DFT results

r2SCAN predicts that Ni3Cs2S4 (#69) has a C44 of 0.8 GPa, a C55 of 14.5 GPa and a C66 of 19.1 GPa.
r²SCAN+rVV10 predicts that RuK2CsCl8 (#10) has a magnetisation μ0M of 0.003 T and a spin polarization at the Fermi level of -17 %.
r2SCAN gives Ru5VTa4 (#123) an average atomic basin volume of tantalum from Bader analysis of 13.6 Å3, an average atomic basin volume of vanadium from Bader analysis of 9.2 Å3 and an average atomic basin volume of ruthenium from Bader analysis of 17.8 Å3.
r²SCAN+rVV10 gives Bi2PdCa6 (#189) a volume of 30.7 Å³/atom.
r2SCAN predicts that Ga2Cu2MgSc (#164) has a λ at the reflectance dip of 490 nm and a dip reflectance of 42 %.
r2SCAN gives Pt5NiSb (#123) a ρ of 16.6 g/cm³.
r2SCAN predicts that MoSi (#62) has a reflectivity for light of wavelength 450 nm of 45 %, a reflectivity for light of wavelength 550 nm of 49 %, a reflectivity for light of wavelength 633 nm of 54 % and a reflectivity for light of wavelength 650 nm of 55 %.
r2SCAN gives Sc2Ti2Sb2N (I4/mmm) a per-atom electron population of the occupied Sc(3d) states of 2.0, a centroid of the occupied Sc 3d PDOS (EF = 0) of -2.31 eV, a per-atom electron population of the occupied Ti(3d) states of 2.8, a centroid of the occupied Ti 3d PDOS (EF = 0) of -2.30 eV, a per-atom electron population of the occupied Sb(5s) states of 1.5 and a centroid of the occupied Sb 5s PDOS (EF = 0) of -10.42 eV.
r2SCAN gives SnCdYb (#189) an Yb 5d partial density of states at the Fermi level per eV per Yb atom of 0.11, an Yb 4f partial density of states at the Fermi level per eV per Yb atom of 0.17, a Cd 4d partial density of states at the Fermi level per eV per Cd atom of 0.004, a Sn 5s partial density of states at the Fermi level per eV per Sn atom of 0.020 and a Sn 5p partial density of states at the Fermi level per eV per Sn atom of 0.076.
r²SCAN+U predicts that CrInFeF6 (#5) has a closest Cr–F contact distance of 1.91 Å, a closest Fe–F contact distance of 2.07 Å and a closest In–F contact distance of 2.72 Å.
r2SCAN predicts that ZrHfO (#156) has a bulk modulus B0 of 180 GPa.
r²SCAN+rVV10 shifted to the HSE06 gap predicts that Ag2Cs4AsP (#38) has an index of refraction along a at a wavelength of 589 nm of 3.41, a b-axis refractive index at 589 nm of 2.60 and an index of refraction for c-polarized light (589 nm) of 3.45.
HSE06 predicts that C18H12 (C2/c) has a calculated smallest valence-to-conduction band separation at the same k-point of 3.18 eV and a calculated band gap with SOC of 3.10 eV. As measured, it has an optical gap of 3.3 eV (20 K, transmission EELS).
r²SCAN shifted to the HSE06 gap gives BiPaO4 (I41/amd) a threshold energy for direct absorption of 1 per micrometer of 3.70 eV, a calculated optical absorption onset relative to Eg of 0.25 eV, a threshold energy for direct absorption of 10 per micrometer of 3.97 eV, a direct absorption coefficient at 589 nm of 0.00 per μm and an ideal solar cell efficiency for a 0.5 μm thick absorber with direct absorption only of 0.5 %.
r²SCAN+rVV10 gives Sn2Ba2S5 (#12) a main component Vzz of the EFG tensor at Ba of 7.24 ×10²¹ V/m², an asymmetry parameter of the electric field gradient at Ba of 0.71, an abs(CQ) for Ba of 41.3 MHz, a highest-frequency Ba NQR line of 22.3 MHz, a main component Vzz of the EFG tensor at Sn of -18.7 ×10²¹ V/m² and an asymmetry parameter of the electric field gradient at Sn of 0.48.
r2SCAN gives Sn7Mg12Ba2 (#147) a calculated electronic band gap of 0.11 eV.
r²SCAN+rVV10 gives SnSc2Rb2S6 (#12) a main component Vzz of the EFG tensor at Rb of -7.37 ×10²¹ V/m², an asymmetry parameter of the electric field gradient at Rb of 0.04, an abs(CQ) for Rb of 23.8 MHz, a highest-frequency Rb NQR line of 11.9 MHz, a main component Vzz of the EFG tensor at Sc of 0.49 ×10²¹ V/m² and an asymmetry parameter of the electric field gradient at Sc of 0.10.
r2SCAN gives Rh2CeTl3S6 (#12) a Fermi-level DOS including spin-orbit effects of 0.28 per eV per atom.
r2SCAN gives Al2Pd3Y3 (#193) an imaginary part of the dielectric constant due to interband transitions at 0.5 eV of 76, an imaginary part of the dielectric constant due to interband transitions at 0.75 eV of 44, an imaginary part of the dielectric constant due to interband transitions at 1 eV of 37, an imaginary part of the dielectric constant due to interband transitions at 1.25 eV of 24, an imaginary part of the dielectric constant due to interband transitions at 1.5 eV of 20 and an imaginary part of the dielectric constant due to interband transitions at 2 eV of 17.
r2SCAN predicts that RuPd2O6 (#136) has a calculated electronic band gap of 0.00 eV.
r2SCAN gives Sc8Ni2Ir (C2/m) a Sc 3d partial density of states at the Fermi level per eV per Sc atom of 0.71, a Ni 3d partial density of states at the Fermi level per eV per Ni atom of 0.31 and an Ir 5d partial density of states at the Fermi level per eV per Ir atom of 0.079.
r²SCAN+U predicts that Ce2NaKBr8 (#10) has a normalized first moment of the occupied Br 4p projected density of states about the VBM of -2.09 eV.
r²SCAN+rVV10 gives TiHf2Te4 (#12) a maximum spin moment within an atomic sphere of 1.20 μ_B.
r2SCAN gives Sn3Ca2Sr5N2 (#65) a reflectivity for light of wavelength 450 nm of 39 %, a reflectivity for light of wavelength 550 nm of 39 %, a reflectivity for light of wavelength 633 nm of 37 % and a reflectivity for light of wavelength 650 nm of 37 %.